MoTiSiGe3 (C2), (010) plane strained biaxially by -1.5% | r2SCAN (remark: without LO-TO splitting) | highest Γ-point phonon frequency 387 cm^-1
zinc-blende GaSb (F-43m), +1% biaxial strain in the (001) plane | r2SCAN (remark: without LO-TO splitting) | highest Γ-point phonon frequency 220 cm^-1; vs measured: unstrained GaSb (zinc blende, F-43m): highest zone-centre phonon 225.6 cm⁻¹ (Raman scattering)